DFT results

| crystal | space group | system | measured | method | remark | result |
|---|---|---|---|---|---|---|
| NiAs-type MgSe | - | - | MgSe (zinc blende, F-43m): band gap = 4.05 eV (300 K) | r2SCAN0 | - | computed smallest direct gap 4.596 eV |
| orthorhombic CsMgAuS₂ | #67 | - | - | HSE | - | computed smallest direct gap 3.041 eV |
| rhombohedral Sn₂GeSi | #160 | (0001)-plane biaxial strain: +1.5% | - | HSE | - | computed smallest direct gap 0.175 eV |
| β-GaN | - | at 3 gigapascals | GaN (zinc-blende, F-43m) at ambient pressure: band gap = 3.27 eV (approximate value) | r²SCAN | - | computed smallest direct gap 2.222 eV |
| monoclinic Sn₃GeSe₄ | #6 | uniaxially strained by -1.5% along [010] | - | HSE | - | computed smallest direct gap 1.504 eV |
| trigonal SrZn₂P₂ | #164 | at 6 gigapascals | SrZn2P2 (P-3m1) at ambient pressure: smallest direct gap = 1.89 eV (powder, diffuse reflectance) | HSE06@PBE | - | computed smallest direct gap 1.989 eV |
| monoclinic Li₂Ga₂S₃Se | #5 | - | - | r²SCAN | - | computed smallest direct gap 3.351 eV |
| triclinic Ba₃As₂P₄N₈O₆ | #2 | uniaxially strained by +2.4% along [001] | - | TM | - | computed smallest direct gap 3.685 eV |
| NaBiHf2O6 | Imm2 | +2% uniaxial strain along [001], other dimensions held | - | evGW0@PBEsol | - | computed smallest direct gap 4.892 eV |
| rhombohedral YAgOSe | #166 | - | - | HSE | - | computed smallest direct gap 1.655 eV |
| trigonal SrNiTeO₆ | #149 | - | - | DD-RSH-CAM+SOC | - | computed smallest direct gap 4.946 eV |
| rhombohedral CaBi₂ZrO₆ | #148 | - | - | HSE | - | computed smallest direct gap 3.791 eV |
| tetragonal BaAl₂Se₄ | #87 | - | - | r²SCAN | - | computed smallest direct gap 3.287 eV |
| CdI2-type SiS₂ | - | - | - | HSE06+D3(BJ) | - | computed smallest direct gap 2.894 eV |
| tetragonal AlBN₂ | #115 | - | - | SCAN+rVV10 | - | computed smallest direct gap 3.632 eV |
| tetragonal SnC | #136 | - | - | HSE | - | computed smallest direct gap 1.856 eV |
| tetragonal RbNa₂CuO₂ | #107 | lattice parameters set to KNa₂CuO₂ values | - | r2SCANh | - | computed smallest direct gap 3.413 eV |
| wurtzite CdS | - | uniaxial ε_[0001] = +2%, ε_⊥ = 0 | unstrained CdS (P63mc): band gap = 2.42 eV (bulk) | GGA-PBEsol | - | computed smallest direct gap 1.010 eV |
| triclinic SrCu₂SiS₃Se | #1 | (001)-plane biaxial strain: -0.8% | - | HSE | - | computed smallest direct gap 2.589 eV |
| orthorhombic Ga₂SSe₂ | #44 | (001) plane strained biaxially by +2%, remaining dimensions unchanged | - | TASK | - | computed smallest direct gap 2.608 eV |
| trigonal Ca₃Bi₂ | #164 | - | - | HSE | doubtful: it relaxed to a cell whose proportions differ from the given one's by over 8% | computed smallest direct gap 1.029 eV |
| Li2ScBS4 | I-4 | on the lattice of Li2AlBS4 | - | r²SCAN | - | computed smallest direct gap 3.057 eV |
| TiO₂-II | - | (001)-plane biaxial strain: -1.5% | unstrained TiO2 (anatase, I41/amd): smallest direct gap = 3.5 eV | r²SCAN | - | computed smallest direct gap 3.008 eV |
| tetragonal K₂HfBrI₅ | #107 | - | - | DD-r2SCANH+SOC | - | computed smallest direct gap 3.747 eV |
| ZrSeH2 | R3m | on the lattice of ZrSH2 | - | r²SCAN | - | computed smallest direct gap 0.744 eV |
| BiSbTe5 | Cm | - | - | DD-r2SCANH | - | computed smallest direct gap 0.718 eV |
| rhombohedral SrHfO₃ | #148 | (0001) plane strained biaxially by +2%, remaining dimensions unchanged | SrHfO3 (Pnma): band gap = 6.1 eV (film, spectroscopic ellipsometry) | TPSSh | - | computed smallest direct gap 5.473 eV |
| antifluorite Li2Te | Fm-3m | - | - | GGA-PBEsol | - | computed smallest direct gap 3.140 eV |
| cubic BaF₂ | - | initial structure: C2/m | smallest direct gap = 11.0 eV (fluorite, single crystal, Γ15-Γ1 interband transition, above exciton peak, reflection spectra) | r²SCAN | - | computed smallest direct gap 7.521 eV |
| tetragonal YScIn₂N₄ | #99 | (001)-plane biaxial strain: -2% | - | HSE | - | computed smallest direct gap 1.645 eV; energy relative to the unstrained cell 10.28 meV/atom; mean in-plane stress, positive in tension -6.626 GPa |
| trigonal InGaP₂ | #156 | - | InGaP2 (alloy, F-43m): band gap = 1.9 eV (295 K) | HSE06@PBE | - | computed smallest direct gap 1.403 eV |
| monoclinic HfPt₂S₂Se₄ | #12 | - | - | DD-PBE0 | - | computed smallest direct gap 1.493 eV |